InF3 (R-3c): theory against experiment

Lattice constant c
- calculated, B3LYP: 14.49 Å
- calculated, DFT (PBEsol): 14.48 Å
- calculated, DFT (PBE): 14.57 Å
- calculated, hybrid DFT (HSE06): 14.38 Å
- calculated, optB88-vdW: 14.8 Å
- calculated, DFT-LDA: 14.56 Å
- calculated, PBE0: 14.37 Å
- calculated, revPBE: 14.64 Å
- calculated, rVV10: 14.88 Å
- calculated, rev-vdW-DF2: 14.74 Å
- calculated, SCAN: 14.61 Å
- calculated, vdW-DF2: 14.97 Å
- calculated, LAK: 14.75 Å
- calculated, DFT (r2SCAN): 14.7 Å
- experiment: 14.377 Å (diffraction)
- experiment: 14.43 Å (VF3 type)

Cohesive energy
- calculated, RPA, on the r2SCAN structure: 3.85 eV/atom
- calculated, diffusion Monte Carlo, on the r2SCAN structure: 4.11 eV/atom
- calculated, DFT (PBE): 3.94 eV/atom
- calculated, AFQMC on cohesion (with the RPA's size correction): 4.033 eV/atom
- calculated, the RPA on formation and cohesion (on r2SCAN's orbitals): 3.85 eV/atom
- calculated, AFQMC, on the r2SCAN structure: 4.04 eV/atom
- calculated, DFT (r2SCAN): 4.06 eV/atom
- calculated, r2SCAN+rVV10: 4.16 eV/atom
- calculated, diffusion Monte Carlo on cohesion (with LDA's fixed nodes): 4.1 eV/atom
- experiment: 4.31 eV per atom (heats of formation)

Volume
- calculated, PBE0: 16.44 Å³/atom
- calculated, DFT (PBE): 16.38 Å³/atom
- calculated, DFT (r2SCAN): 14.77 Å³/atom
- calculated, DFT (PBEsol): 15.23 Å³/atom
- calculated, r2SCAN0: 15.3 Å³/atom
- calculated, SevenNet-l3i5 (machine-learned potential): 16.02 Å³/atom
- calculated, r2SCAN+rVV10: 13.96 Å³/atom
- calculated, PET-OMat-S (machine-learned potential): 16.18 Å³/atom
- calculated, PET-MAD-S 1.6+D3(BJ) (machine-learned potential): 14.16 Å³/atom
- calculated, PET-MAD-S 1.6 (machine-learned potential): 14.47 Å³/atom
- calculated, r2SCAN+D4: 14.37 Å³/atom
- calculated, DFT-LDA: 13.49 Å³/atom
- calculated, hybrid DFT (HSE06): 16.41 Å³/atom
- calculated, revPBE: 16.13 Å³/atom
- experiment: 15.19 Å³/atom (diffraction)